| Compound | Space group | Case | experiment | Functional | Remark | Result |
|---|---|---|---|---|---|---|
| Ge1 N8 Si5 | I-4 | under biaxial strain of +2% in the (110) plane, other dimensions fixed | - | HSE06@PBE | - | calculated E_gap 4.8 eV |
| Na3PS2Se2 | Fmm2 | - | - | r2SCAN | - | average electron effective mass 0.63 m₀ |
| Ge2 Nb1 Ni1 Si2 | C2 | pressurized to 5 GPa | - | PBEsol | - | density of states N(E) averaged over approximately E_F ± 0.2 eV 0.678 states/eV per atom |
| I3 Si1 | C2/m | - | - | rev-vdW-DF2 | - | frequency of the lowest Γ-point optical mode (negative values denote imaginary frequencies) 21.51 1/cm |
| Ag1 Bi2 Cu1 | Immm | - | - | SCAN | - | density of states N(E) averaged over approximately E_F ± 0.2 eV 0.398 states/eV per atom; average band velocity magnitude at E_F 8.540 10⁵ m/s |
| C2 K2 Pt1 | P-3m1 | +5.4% [11-20]/[1-100] shear strain | - | SCAN | - | calculated E_g^dir 0.887 eV |
| Nb1 Se2 | - | 2D slab, uniaxially strained in-plane by +1.5%, normal to a shortest lattice vector, remaining dimensions unchanged | - | PBEsol | - | density of states N(E) averaged over approximately E_F ± 0.2 eV 0.914 states/eV per atom |
| As2 Ga2 P1 Sb1 | Cm | - | - | PBEsol | - | frequency of the lowest Γ-point optical mode (negative values denote imaginary frequencies) 55.42 1/cm |
| Se5 Te3 Ti3 W1 | P3m1 | - | - | r2SCAN | - | density of states N(E) averaged over approximately E_F ± 0.4 eV 0.441 states/eV per atom |
| Pb3 Y1 | Pm-3m | - | - | r2SCAN | without LO-TO splitting | highest-frequency Γ mode without LO–TO splitting 119 1/cm |
| Ge2 Hf1 O8 Zr1 | Pmm2 | - | - | LDA | - | calculated E_g^dir 0.889 eV |
| Mo1 S3 Se1 W1 | Cm | -0.75% (100) biaxial strain | - | r2SCAN+rVV10 | - | calculated E_gap 1.0 eV |
| Sb | Pm-3m | at 1 GPa | Sb (Pm-3m) at ambient pressure: volume 31.55 Å³/atom (diffraction) | PET-OMat-S (machine-learned potential) | - | cell volume per atom 29 Å3/atom |
| GeSi2O6 | C2 | +2% uniaxial strain along [001], other dimensions held | - | PET-OMAD-S (machine-learned potential) | without LO-TO splitting | highest-frequency Γ mode without LO–TO splitting 1092 1/cm |
| W2S3Se | P-6m2 | P-6m2 order with 15% unlike pairs | - | r2SCAN+D3(BJ) | - | total energy with respect to the P-3m1 configuration with 20% unlike-atom pairs 1.175 meV atom⁻¹ |
| Al2GaBNAs3 | Amm2 | - | - | SevenNet-0 (machine-learned potential) | - | formation energy per atom -0.3 eV per atom |
| La4 Lu1 Sc3 Si4 | C2/m | +0.5% axial strain in the [001] direction | - | PBEsol | - | unit-cell parameter a 6.093 Å; unit-cell parameter b 15.93 Å; c-axis length 6.129 Å; crystallographic density D_x 5.460 g/cc; nearest-neighbor distance averaged over all atoms 2.969 Å; shortest Sc–neighbor distance in the first coordination shell 2.864 Å |
| zinc-blende ScN | F-43m | - | ScN (Fm-3m): static permittivity 29.5 (film, spectroscopic ellipsometry) | PBE | - | static k value 13 |
| Ge5 N8 Si1 | F-43m | +2% (111) biaxial strain | - | LDA | - | calculated E_g^dir 1.396 eV |
| Cd3 Co2 Mg1 O6 | P31m | - | - | r2SCAN | not the ground state | cell volume per atom 14 Å3/atom |
| Sb2 Te3 | R-3m | +3% (0001) biaxial strain | - | PBE+D3(BJ) | - | E(ε) − E(0) 11.62 meV atom⁻¹; mean biaxial stress (tension positive) 1.920 GPa |
| C2 In1 Mg1 P2 | Pmm2 | - | - | rSCAN | doubtful | density of states N(E) averaged over approximately E_F ± 0.2 eV 0.270 states/eV per atom |
| N6 Ti1 Zr5 | P-3m1 | - | - | PBE | - | cell volume per atom 12 Å3/atom |
| Sr2BiNbO6 | Pmm2 | - | - | rVV10 | - | formation energy per atom -2.6 eV per atom |